When IrCr3N (Pm-3m) is measured, a = 3.843 Å. According to DFT-PBEsol, cubic IrCr3N (Pm-3m) has an a-axis length of 3.770 Å, a crystallographic density Dx of 11.22 g cm⁻³ and a ⟨dNN⟩ of 2.041 Å.
At the DFT-HSE06 level, orthorhombic RhW (Pmma) shows a lowest Γ-point phonon frequency excluding acoustic modes (imaginary reported as negative) of 61.09 cm^-1.
At the BLYP level, tetragonal FeW4 (I4/m) (remark: doubtful: it includes the strain energy of another functional's geometry) shows a ΔHf of 0.1 eV atom⁻¹.
According to DFT-r2SCAN, tetragonal Pt4Se (P-42_1c) (remark: doubtful: it includes the strain energy of another functional's geometry) has a ΔHf of 0.2 eV atom⁻¹.
Experimentally, unstrained SiO2 (P42/mnm) has an optical gap of 8.75 eV (single crystal, 290 K, optical absorption threshold). According to rSCAN, high tridymite (silicon dioxide) ([11-20], [0001] shear strain component = +2.25%) has a calculated minimum direct band gap of 6.063 eV.
At the GW (G₀W₀@r²SCAN) level, C4H4I2 (P-1) shows a calculated minimum direct band gap of 5.112 eV.
At the DFT (LDA) level, rutile VO2 (P42/mnm) (+0.75% uniaxial strain along [110]) shows a magnetic moment per atom of 0.3 μB/atom.
Measurements on C8H7NO2 (P21) at ambient pressure find a volume of 9.86 Å³/atom (110 K, diffraction). According to r²SCAN+D3(BJ), C8H7NO2 (P21) (at 0.5 GPa) has an atomic volume of 9 Å³/atom.
At the r²SCAN+rVV10 level, monoclinic TlNiS (C2/m) shows a ΔHf of -0.4 eV atom⁻¹.
According to DFT-PBEsol, orthorhombic CdGePAs (I2_12_12_1) has an atomic volume of 24 Å³/atom.
According to DFT-r2SCAN, rock-salt scandium mononitride (Fm-3m) ((001) plane strained biaxially by +1%, remaining dimensions unchanged) has a strain energy Es of 3.313 meV/atom and a direction-averaged in-plane stress σip (positive for tension) of 4.961 GPa.
According to DFT-HSE06, trigonal MgTlSbBr6 (P-31c) has an energy relative to the ordered P312 structure of -0.056 meV/atom.
Measurements on SnSe2 (P-3m1) find a formation enthalpy of -124.7 kJ/mol (298 K). At the rVV10 level, SnSe2 (I4/mcm) shows a ΔHf of -0.3 eV atom⁻¹.
According to GW (G₀W₀@r²SCAN), orthorhombic HfCdCu2Se4 (Fmm2) has a calculated band gap of 1.5 eV.
At the mTASK level, trigonal Bi2SrO6 (P-31m) shows a calculated minimum direct band gap of 2.715 eV.
At the HSEsol level, trigonal Pb4Ni3Pt2 (P3m1) (under 3 GPa) shows a calculated band gap of 0.0 eV.